Calculated properties

Within PBEsol+D3(BJ), a (110)-oriented ordered Mg0.5Cd0.5S0.5Se0.5 surface [P4/mmm] (10.9 Å thick layer) (remark: doubtful: it includes the strain energy of another functional's geometry) is found to have an E_surf of 0.70 J/m2.
Cl1 La1 O2 Pb1 [P21/m] was studied in PBEsol, where its V/N equals 22.1 Å³/atom.
a (101)-oriented Br4 Cl2 Mn1 Tl2 surface [I4/mmm] (17.1 Å thick layer) was studied in PBEsol, where its calculated band gap equals 0.70 eV.
ordered NpOI0.5Br0.5 [Imma] was studied in rMS-RPBEl (remark: doubtful), where its calculated band gap equals 0.00 eV.
Within r2SCAN, neutral H at an interstitial site (H_i) in Fe1 O6 Sr2 Ta1 [Fm-3m] (supercell of 30 atoms) (remark: not the ground state) is found to have a net spin magnetic moment per cell of 14 μB and a largest single-site spin moment (m_max) of 4.057 μB.
Within r2SCAN+rVV10, an Ag atom occupying a Cu lattice site (AgCu) (site 2 of 4) in ordered Sr0.25Ca0.75Cu [P3m1] (substituted fraction x = 1/16) (remark: doubtful: it includes the strain energy of another functional's geometry) is found to have a substitution energy of -0.05 eV.
A neutral missing Pd atom (VPd) (site 2 of 4) in Ag2 Fe1 Pd9 [P4/mmm] (supercell of 24 atoms) was studied in r2SCAN+rVV10, where its average DOS within approximately ±0.4 eV of the Fermi level equals 0.784 states/eV per atom, its spin polarization near the Fermi level equals -26.22 %, its net spin magnetic moment per cell equals 11.08 μB and its largest single-site spin moment (m_max) equals 3.621 μB.
Within PET-OMat-S (machine-learned potential), the (11-20) surface of SrAs [P-6m2] (14.4 Å film) is found to have an E_surf of 0.60 J/m2.
Within HSE06, a Cd atom occupying a Ga lattice site (CdGa) in Ba2 Ga1 Mg2 [P-1] (substituted fraction x = 1/6) is found to have an average DOS within approximately ±0.4 eV of the Fermi level of 0.580 states/eV per atom.
Within vdW-DF2, the (110) surface of half-Heusler MgPdSb [F-43m] (15.5 Å film) (remark: doubtful: it includes the strain energy of another functional's geometry) is found to have an E_surf of 0.65 J/m2.
Within HSE06, a (10-11)-oriented Ga1 In8 Sn6 surface [R-3] (13.6 Å thick layer) is found to have a work function φ of 4.01 eV.
The (10-10) surface of Pd3Ni3Ge2Si [P-62m] (16.1 Å film) was studied in HSE06, where its average DOS within approximately ±0.2 eV of the Fermi level equals 0.214 states/eV per atom.
W3ReSe8 [Pmm2] was studied in mBEEF (remark: doubtful: the average over energy may be far from the value at the Fermi level itself, and can even change the other way), where its average DOS within approximately ±0.4 eV of the Fermi level equals 0.211 states/eV per atom.
Within PBEsol+DMFT, a (001)-oriented C3 Cr2 Ti2 surface [C2/m] (14.4 Å thick layer) (remark: doubtful: the result may owe much to the strain of another method's geometry) is found to have a largest persistent d-electron local moment in the paramagnet of 1.494 μB and a largest unscreened (instantaneous) d-shell local moment of 2.354 μB.
A neutral La-on-Mg antisite (LaMg) in La2 Mg1 O1 Y1 [P4/mmm] (40-atom host supercell, chemical potentials taken from the elemental phases) was studied in PET-OMAD-S (machine-learned potential), where its E_form equals 0.28 eV.
As5 Ga2 In6 P2 Te1 [Cm] (dopants close together) was studied in PBEsol (remark: doubtful), where its energy change ΔE on forming the pair from isolated defects equals 0.307 eV.
A neutral missing Ga atom (VGa) (next to 1 N) in Ga6 N1 P5 [C222] (supercell of 24 atoms) was studied in HSE06, where its calculated largest E_g near the Fermi energy equals 0.938 eV and its calculated energy of the lowest unoccupied state relative to the highest occupied state equals 0.000 eV.
a (001)-oriented Ge1 La3 S2 surface [Immm] (6.3 Å thick layer) was studied in HSE06, where its calculated band gap equals 0.00 eV.
Within SOGGA, Pd1 Rh2 [I4/mmm] is found to have an average DOS within approximately ±0.2 eV of the Fermi level of 1.783 states/eV per atom and a ⟨v_F⟩ of 3.351 10⁵ m/s.
Within PBEsol, Ga2 Ge1 Mg1 N4 [I-42m] is found to have a harmonic average of the effective mass of holes over crystal directions of 0.485 mₑ, a Hill shear modulus of 92.92 GPa, an E_VRH of 236.4 GPa, a stiffness matrix element C11 of 252.1 GPa and a stiffness matrix element C12 of 128.4 GPa.
A neutral missing Sr atom (VSr) in Ca6 Ir1 Pd1 Sr2 [Fm-3m] (supercell of 30 atoms) was studied in HISS, where its average DOS within approximately ±0.4 eV of the Fermi level equals 0.596 states/eV per atom.
When K2CO3 (P21/c) is measured, a = 5.64, b = 9.831, c = 6.834 Å (on the paper's own axes). γ-K2CO3 was studied in r2SCAN, where its unit-cell parameter a equals 5.633 Å, its unit-cell parameter b equals 9.781 Å and its cell length c equals 6.849 Å.
A neutral missing Ga atom (VGa) (site 2 of 2) in ordered In0.4Ga0.6N [Imm2] (30-atom host supercell, chemical potentials taken from the elemental phases) was studied in LDA (remark: doubtful: it includes the strain energy of another functional's geometry), where its E_form equals 8.19 eV.
Within r2SCAN+SOC, a Sn atom occupying a Bi lattice site (SnBi) in Bi1 Co1 La3 [I4/mcm] (substituted fraction x = 1/6) is found to have an average DOS within approximately ±0.4 eV of the Fermi level of 0.634 states/eV per atom.
Within HSE06, Ni1 Ru1 Si1 [Pnma] (remark: doubtful: it includes the strain energy of another functional's geometry) is found to have a formation energy from the elements of -0.59 eV per atom.
A 2D sheet of Bi2 Ca1 S4 [R-3m] (layer count 1) was studied in r2SCAN, where its EA equals 4.73 eV.
Within HSE06, an Al atom occupying a B lattice site (AlB) (3-fold site) in B4 Ni1 Y1 [I4/mmm] (substituted fraction x = 1/16) is found to have an average DOS within approximately ±0.4 eV of the Fermi level of 0.205 states/eV per atom.
GaB2N3 [Amm2] was studied in r2SCAN+rVV10, where its harmonic average of the effective mass of holes over crystal directions equals 2.096 mₑ.
Within MS-PBEl, Cu1 Pd1 Sn1 [I4/mmm] is found to have an average DOS within approximately ±0.4 eV of the Fermi level of 0.369 states/eV per atom.
A Ni atom occupying a Mn lattice site (NiMn) in B2 Fe4 Mn1 P1 [Fmmm] (substituted fraction x = 1/4) was studied in PBEsol, where its average DOS within approximately ±0.4 eV of the Fermi level equals 0.854 states/eV per atom, its spin polarization near the Fermi level equals -24.37 %, its net spin magnetic moment per cell equals 29.14 μB and its largest single-site spin moment (m_max) equals 1.938 μB.
Within HSE06, a neutral O vacancy in Mn3O4 [I41/a] (28-atom cell, O-rich) (remark: doubtful: it includes the strain energy of another functional's geometry) is found to have an E_form of 4.16 eV.
A Cu atom occupying a Ru lattice site (CuRu) in Al1 Ru2 Si1 [P4/mmm] (substituted fraction x = 1/16) was studied in r2SCAN+SOC (remark: doubtful: it includes the strain energy of another functional's geometry), where its substitution energy equals 1.01 eV.